| Formula | Symmetry | Case | measured | Method | Remark | V/N [Å3/atom] |
|---|---|---|---|---|---|---|
| LaCdPSe | R-3m | - | - | PBEsol | doubtful: two programs disagree under PBEsol | 26 |
| tetragonal Au4 W1 | I4/m, tetragonal | uniaxial strain ε = +1% along [100] | - | PBEsol | - | 17 |
| orthorhombic Al2 Ru1 | Fddd, orthorhombic | uniaxial strain ε = +1.2% along [010] | - | PET-OMat-S+D3(BJ) (machine-learned potential) | - | 14 |
| orthorhombic Cd1 O10 V4 | Amm2, orthorhombic | uniaxial strain ε = +0.75% along [001] | - | PBEsol | - | 15 |
| tetragonal Mo5 Ni4 | I4/mmm, tetragonal | uniaxial strain ε = -2% along [110] | - | r2SCAN | - | 13 |
| monoclinic Pb1 Se1 Te1 Zn1 | P2/m, monoclinic | - | - | PBEsol | - | 25 |
| alpha-titanium | - | - | volume 17.64 Å³/atom (diffraction) | LDA | - | 16 |
| tetragonal Co4 Ga1 Ru3 | P4/mmm, tetragonal | - | - | MACE-MPA-0 (machine-learned potential) | - | 12 |